First-principles data

HISS gives PtPd2Zn6 (space group C2/m, no. 12) (-1.5% (001) biaxial strain) a computed band gap of 0.0 eV.

PBEsol gives Mg4RuCu3 (space group P4/mmm, no. 123) an E_f of 0.0 eV per atom.

HSE06 gives PdPtBi2O8 (space group P2/m, no. 10) (+1% (100) biaxial strain) a computed band gap of 0.0 eV.

PET-MAD-S 1.6+D3(BJ) (machine-learned potential) gives LaY5Sc2O12 (space group P1, no. 1) (pressure: 9 GPa) a volume per atom of 14 Å3/atom.

DD-RSH-CAM predicts that C28H16N2 (space group C2/c, no. 15) (pressure: 3 GPa) has a computed band gap of 2.8 eV.

TM predicts that Pb6S2SeTe3 (space group C2/m) (remark: doubtful: it includes the strain energy of another functional's geometry) has an E_f of -0.5 eV per atom.

MACE-MPA-0 (machine-learned potential) gives Cs6OSe2 (space group P-3m1, no. 164) a lowest optical phonon frequency at Γ (imaginary shown as negative) of -32.51 1/cm.

MACE-MPA-0 (machine-learned potential) predicts that hcp scandium has a volume per atom of 24 Å3/atom. Experimentally, it has a volume of 25.00 Å³/atom (diffraction).

PBEsol+SOC predicts that CaAg2 (space group P6/mmm) has a near-Fermi-level density of states (DOS, window half-width ≈ 0.2 eV) of 0.369 states/eV per atom and a mean magnitude of the group velocity on the Fermi surface of 8.212 10⁵ m/s.

SevenNet-l3i5 (machine-learned potential) predicts that SrMg2P2O8 (space group R3m, no. 160) has a lowest optical phonon frequency at Γ (imaginary shown as negative) of -215.8 1/cm.

vdW-DF-cx predicts that C18H10Cl2O2S2 (space group P-1) (at 2 GPa) (remark: doubtful) has a me* of 4.98 m_e.

HSE06 gives Co2Fe5Pd (space group Imm2) a net magnetization of 2.4 μB/atom.

BLYP predicts that wurtzite mercury(II) selenide has a volume per atom of 33 Å3/atom. Measurements on HgSe (F-43m) find a volume of 28.15 Å³/atom (diffraction).

PBEsol gives Mg5ZrTa3 (space group C2/c, no. 15) a computed band gap of 0.0 eV.

r2SCAN predicts that WAg (space group Pm-3m, no. 221) has a lattice constant a of 3.198 Å, a mass density of 14.81 g/cm³, a mean nearest-neighbor separation of 2.769 Å, a shortest bond length from W to its first coordination sphere of 2.769 Å and a first-shell W bond distance (max.) of 2.769 Å.

PBEsol gives Nb2V3Fe (space group R-3m) (-0.8% biaxial strain in the (0001) plane) a near-Fermi-level density of states (DOS, window half-width ≈ 0.2 eV) of 0.957 states/eV per atom, an energy difference ΔE with respect to the unstrained lattice of 1.684 meV per atom and an average of the two in-plane principal stresses (tension taken as positive) of -2.248 GPa.